First-principles data

MACE-MPA-0+D3(BJ) (machine-learned potential) run on CTi2O6 (C2, #5) finished: isotropic shear modulus μ (Hill approximation) = 15.10 GPa, VRH Young's modulus = 39.59 GPa, Poisson's ratio νH in the Hill approximation = 0.311, polycrystalline longitudinal elastic wave velocity vl = 4.424 km/s, speed of sound (shear waves, polycrystal) = 2.316 km/s, θD^el = 325.1 K
rev-vdW-DF2 run on α-SnSe, [100] axis strained uniaxially by +1% (remark: doubtful: the k-points may have missed a band edge, or a crossing of bands) finished: electron effective mass m* = 0.22 m_e
DFT (PBEsol) run on B4AlNAs4 (R3m) (remark: doubtful) finished: one-third of the trace of the high-frequency dielectric tensor = 9.215, directionally averaged long-wavelength refractive index = 3.036
DFT (PBEsol) run on AlInN2 (P4/mmm, #123), with the lattice vectors of ScInN2 finished: computed Eg^dir = 1.284 eV; vs experiment: Al0.5In0.5N (alloy, wurtzite, P63mc): optical gap = 2.56 eV (film, sputtered on sapphire, degenerate n-type 10^20-10^21 cm-3, Burstein-Moss shifted)
revTPSS run on γ-TiCu (P4/nmm, #129) (remark: doubtful: it includes the strain energy of another functional's geometry) finished: E_f = -0.13 eV atom⁻¹; vs experiment: formation enthalpy = -19.2 kJ/mol (powder, high-temperature calorimetry)
DFT (PBE) run on Pb2ZrTiO6 (Pmm2, #25) finished: atomic volume = 14.0 Å^3/atom
HSEsol run on HfWO5 (Pmc21, #26), with the lattice vectors of TiWO5 finished: computed E_gap = 2.08 eV
MACE-MPA-0 (machine-learned potential) run on PbZnS2 (R-3m, #166) finished: lowest zone-center optical phonon frequency (negative if imaginary) = -49.63 cm⁻¹
RPBE+D3 run on B2AsSb (P-4m2, #115) finished: E_f = 0.21 eV atom⁻¹
PW91 run on LuFe2O4 (C2/m, #12), biaxially strained by -2% in the (001) plane finished: total magnetic moment per atom = 0.00 μ_B/atom; vs experiment: unstrained LuFe2O4 (charge-ordered layered rhombohedral-derived, R-3m): saturation moment per atom = 0.4143 μB (magnetisation)
vdW-DF-cx run on HfCd2 (Fd-3m, #227) finished: electronic density of states near the Fermi level (within about 0.2 eV) = 1.249 states/eV per atom
r2SCAN meta-GGA run on La2Au2GeIn (P3m1), +1% uniaxial strain along [1-100] finished: electronic density of states near the Fermi level (within about 0.2 eV) = 0.554 states/eV per atom, E_strain = 0.528 meV/atom, uniaxial stress σ (positive in tension) = 0.657 GPa
DFT (PBE) run on VFeNiSi (I-4m2), at 8 GPa finished: a-axis length = 4.038 Å, unit-cell parameter c = 5.444 Å, volumetric mass density = 7.243 g/cm3, average nearest-neighbor distance = 2.435 Å, minimum distance from V to its nearest neighbors = 2.435 Å, maximum first-shell V–neighbour separation r_max = 2.855 Å
MACE-MPA-0 (machine-learned potential) run on BiSb6 (C2/m, #12) finished: E_f = 0.04 eV atom⁻¹
DFT (PBEsol) run on Cd4SnSe5 (I4/mmm, #139) finished: E_f = -0.46 eV atom⁻¹
PET-OMat-S+D3(BJ) (machine-learned potential) run on In2GaAl3P2N4 (P1, #1), biaxially strained by +1.2% in the (001) plane finished: atomic volume = 15.0 Å^3/atom
DFT (PBE) run on RbMg2AsSe (I-4m2, #119) finished: lowest zone-center optical phonon frequency (negative if imaginary) = 32.91 cm⁻¹
MACE-MPA-0 (machine-learned potential) run on W3Mo5N8 (P-6m2, #187), pressurized to 10 GPa finished: atomic volume = 9.7 Å^3/atom
DFT (PBE) run on Fe3Co2Pt (Imma, #74), biaxially strained by +0.5% in the (001) plane finished: total magnetic moment per atom = 2.03 μ_B/atom
DFT (PBEsol) run on 4H-SiC, biaxially strained by +1% in the (11-20) plane finished: lowest zone-center optical phonon frequency (negative if imaginary) = 187.5 cm⁻¹, one-third of the trace of the high-frequency dielectric tensor = 7.259, directionally averaged long-wavelength refractive index = 2.694; vs experiment: unstrained SiC (4H, P63mc): electronic permittivity = 6.78 (along c), refractive index = 2.7
DFT (PBEsol) run on Ga2AlBN4 (Cm, #8) finished: directionally averaged hole effective mass (harmonic mean) = 0.704 m_e
r2SCAN meta-GGA run on rock salt GeSe (Fm-3m, #225) finished: atomic volume = 22.0 Å^3/atom; vs experiment: GeSe (Pnma): volume = 22.91 Å³/atom (diffraction)
MACE-MPA-0 (machine-learned potential) run on TiSi3C4 (P3m1, #156), pressurized to 4.5 GPa finished: atomic volume = 11.0 Å^3/atom
PET-OMat-S (machine-learned potential) run on V3CrO8 (C2/m), +1.5% biaxial strain in the (100) plane finished: atomic volume = 10.4 Å^3/atom
PBE0@PBE run on Ga5Al3S8 (P3m1, #156) finished: computed Eg^dir = 3.605 eV
SevenNet-0 (machine-learned potential) run on Fe2Co3Ni3 (Pmmm, #47), biaxially strained by +1.5% in the (001) plane finished: atomic volume = 11.1 Å^3/atom
DFT (PBE) run on t-HfO2, [001] axis strained uniaxially by +1% finished: average strain perpendicular to the loading direction = -0.092 %
optB88-vdW run on Hf2GeO6 (P-3m1, #164) (remark: doubtful: it includes the strain energy of another functional's geometry) finished: E_f = -2.92 eV atom⁻¹
PET-OMat-S (machine-learned potential) run on CoNi2Si6 (Cmcm, #63) finished: E_f = -0.41 eV atom⁻¹
DFT (PBE) run on AgScF4 (P4/mmm, #123), pressurized to 8 GPa finished: computed Eg^dir = 2.255 eV
rev-vdW-DF2 run on FeNi2 (I4/mmm, #139) finished: total magnetic moment per atom = 1.24 μ_B/atom; vs experiment: FeNi2 (alloy, Fm-3m): saturation moment per atom = 1.444 μB (2 K, SQUID)
DFT (PBE) run on ZrMn2 (Fd-3m), on the lattice of ZrV2 finished: electronic density of states near the Fermi level (within about 0.2 eV) = 1.160 states/eV per atom, spin polarisation of the electronic states near the Fermi level = 50.89 %, largest local magnetic moment (spin contribution) = 1.288 μB